KLiS in P4/nmm
functional: r2SCANh
computed VBM–CBM gap: 4.32 eV

Hg3Au2S4 in C222
functional: HSE06 hybrid DFT
computed VBM–CBM gap: 0.00 eV

YAuGe in P63mc
functional: DFT (PBEsol)
computed VBM–CBM gap: 0.00 eV
measured: band gap 0 eV (a metal, no gap)